Simulation summary

[r2SCAN+D3] cubic TiEuO3: K0 = 200 GPa [measured: bulk modulus 180.9 GPa (cubic perovskite, powder, 300 K, high-pressure x-ray diffraction)]
[PBE+D3] hexagonal GaS: K0 = 34 GPa [measured: bulk modulus 37 GPa]
[r2SCAN+rVV10] monoclinic MnCuO2: K0 = 136 GPa [measured: bulk modulus 116 GPa (monoclinic distorted delafossite, powder, synchrotron XRD in diamond anvil cell)]
[PBE0] Mg2Pb (Fm-3m): K0 = 42 GPa [measured: bulk modulus 38.6 GPa (Voigt average from measured stiffnesses)]
[r2SCAN] Cs2AgBiCl6 double perovskite (Fm-3m): K0 = 28 GPa
[PET-OMAD, Reuss's bound at 300 K, on a structure that the potential relaxed and DFT didn't] Ca3Al2Si3O12 (Ia-3d): K0 = 151 GPa [measured: bulk modulus 166.6 GPa (grossular garnet, 300 K, isothermal, from adiabatic modulus)]
[LDA] YAB (YAl3B4O12): K0 = 210 GPa
[OFR2] zinc-blende CdS: K0 = 63 GPa [measured: CdS (P63mc): bulk modulus 61.5 GPa]